Simulation summary

Calculations on C40 chromium disilicide with GW (G₀W₀@PBE) yield a calculated electronic band gap of 0.5 eV. Experiment gives it a band gap of 0.4 eV (hexagonal C40, quoted from earlier experiments). Calculations on intermetallic Mn₄HgPb in P6̄m2 (+2.4% (101̄0) biaxial strain, out-of-plane dimension fixed) with SevenNet-0 (machine-learned potential) yield a strain energy of 8.280 meV per atom and a mean in-plane normal stress in the tension-positive convention of 2.869 GPa. With DFT-PBEsol, we obtain for MgCd in Pmma a cell volume per atom of 20 Å3/atom. In experiments on it, the volume is 21.31 Å³/atom (diffraction). With rev-vdW-DF2, we obtain for Al4Se3S in P3m1 (on the lattice of Ga4Se3S) a reciprocal of the direction-averaged inverse hole effective mass of 0.407 mₑ. With SevenNet-0 (machine-learned potential), we obtain for Ti₂V₂Mn₂FeCo in P4mm (uniaxial strain ε = +2% along [001]) a strain energy of 2.454 meV per atom and a stress along the uniaxial loading direction (positive for tension) of 3.086 GPa. With PBE+D3(BJ), we obtain for the aluminum titanium oxide AlTiO₃ in P3m1 (with the lattice vectors of AlYO₃) a mean density of states in a window of roughly ±0.2 eV centred on E_F of 0.668 states/eV per atom, a spin polarization near the Fermi level of 92.71 % and a largest atomic spin magnetic moment of 0.825 μ_B. With revPBE, we obtain for delta-titanium nitride (under 6 GPa) a cell volume per atom of 10 Å3/atom. Measurements on TiN (Fm-3m) at ambient pressure find a volume of 9.51 Å³/atom (diffraction). Calculations on magnesium germanium nitride in P3m1 with GW (G₀W₀@PBE) yield a calculated electronic band gap of 1.3 eV. Experimentally, MgGeN2 (Pna21) has a band gap of 4.28 eV (film, optical transmittance). With SevenNet-0 (machine-learned potential), we obtain for Sr2Mn2ZnBi3 in I4mm a G_Hill of 15.26 GPa, an E_Hill of 39.88 GPa, an elastic stiffness c11 of 57.35 GPa, an elastic stiffness c12 of 28.60 GPa, an elastic stiffness c13 of 22.61 GPa and an elastic stiffness c33 of 49.54 GPa. Calculations on ordered Zr₀.₅Ti₀.₅O₂ in Cm (uniaxial strain ε = -0.8% along [010]) with rigid-ion Morse (force field) yield a strain energy of 0.747 meV per atom and a stress along the uniaxial loading direction (positive for tension) of -2.117 GPa. With DFT-PBEsol, we obtain for ordered Sc₀.₅In₀.₅N in R3̄m (remark: doubtful: it includes the strain energy of another functional's geometry) a formation enthalpy of -0.9 eV per atom. Calculations on manganese telluride in P6₃/mmc with DFT-HSE06 yield a total magnetic moment per atom of 2.1 μ_B/atom. With DFT-PBEsol, we obtain for zinc-blende GaN in F-43m an electron effective mass m* of 0.16 mₑ. Experiment gives GaN (F-43m) an electron mass of 0.15 m_e (zincblende, band edge). With SevenNet-0 (machine-learned potential), we obtain for the cadmium scandium indium oxide CdScInO₄ in R3m (uniaxial strain ε = -1.5% along [0001]) a cell volume per atom of 14 Å3/atom. With DFT-PBEsol, we obtain for pyrolusite (manganese dioxide) (uniaxial strain ε = +0.75% along [110]) a mean density of states in a window of roughly ±0.2 eV centred on E_F of 0.247 states/eV per atom, a largest atomic spin magnetic moment of 2.163 μ_B, a strain energy of 0.725 meV per atom and a stress along the uniaxial loading direction (positive for tension) of 3.460 GPa. In the lab, unstrained MnO2 (rutile, P42/mnm) shows an ordered moment of 2.34 μB (for Mn, neutron scattering). Calculations on Y2InSn5 in I4/mmm with MACE-MPA-0 (machine-learned potential) yield a bulk modulus B of 57 GPa. With PET-OMat-S (machine-learned potential), we obtain for the lanthanum ruthenium silicide LaRu₂Si₂ in I4/mmm a lowest zone-center optical phonon frequency (negative if imaginary) of 117.0 cm^-1. With DFT (LDA), we obtain for silicon diselenide in Pa3̄ a formation enthalpy of -0.1 eV per atom. In the lab, SiSe2 (Ibam) shows a formation enthalpy of -180 kJ/mol (298 K, thermochemical tables). Calculations on intermetallic Ag₃Hg in Pm3̄m (with the lattice vectors of Ti₃Hg) with DFT-PBE yield a bulk modulus B of 118 GPa. With optB88-vdW, we obtain for 3R-gallium selenide (+1% (0001) biaxial strain) a calculated electronic band gap of 0.3 eV. In the lab, unstrained GaSe (R3m) shows a band gap of 2.0 eV. With DFT-r2SCAN, we obtain for the tantalum niobium oxide TaNbO₅ in Pm (+2% (001) biaxial strain, out-of-plane dimension fixed) a calculated E_g (direct) of 2.459 eV. Calculations on ordered Na₀.₅Li₀.₅Ge in C2 with PW91 yield a calculated electronic band gap of 0.0 eV. With revTPSS, we obtain for ScGaN2 in P3m1 a calculated electronic band gap of 2.0 eV. With DFT-PBEsol, we obtain for FePO₃ in R3m (-0.5% (0001) biaxial strain) a perpendicular strain ε_⊥ along the (0001) normal of 0.527 %. With DFT-PBE, we obtain for ordered ZnIn₀.₅Al₁.₅O₄ in Cm (remark: doubtful) a reciprocal of the direction-averaged inverse hole effective mass of 2.023 mₑ. Calculations on the strontium niobium titanium oxide Sr₂NbTiO₆ in P4/mmm (+4.5% (001) biaxial strain, out-of-plane dimension fixed) with DFT-PBEsol yield a mean density of states in a window of roughly ±0.2 eV centred on E_F of 0.231 states/eV per atom, a strain energy of 63.32 meV per atom and a mean in-plane normal stress in the tension-positive convention of 16.05 GPa. With GW (G₀W₀@PBE), we obtain for GeSi2 in P-3m1 (+1.2% biaxial strain in the (0001) plane) a calculated electronic band gap of 0.8 eV. With PET-OMat-S (machine-learned potential), we obtain for the lanthanum aluminum tantalum sulfide LaAlTa₂S₈ in Cm (-1% (001) biaxial strain) a strain energy of 1.495 meV per atom and a mean in-plane normal stress in the tension-positive convention of -0.994 GPa. Calculations on rock-salt PbTe in Fm-3m with DFT-PBE yield a calculated E_g (direct) of 0.826 eV. When it is measured, the smallest direct gap is 0.32 eV (rocksalt, 300 K, direct). Calculations on As2RuFeO6 in R3m with DFT-r2SCAN yield a calculated electronic band gap of 0.0 eV. With PBE+D3(BJ), we obtain for HgPSe3 in C2/m (+2% biaxial strain in the (001) plane, other dimensions held) a strain energy of 5.407 meV per atom and a mean in-plane normal stress in the tension-positive convention of 1.674 GPa. Calculations on the ruthenium cobalt silicide RuCoSi₂ in P2₁ with rev-vdW-DF2 yield a mean density of states in a window of roughly ±0.2 eV centred on E_F of 0.630 states/eV per atom, a spin polarization near the Fermi level of -10.58 % and a largest atomic spin magnetic moment of 0.508 μ_B.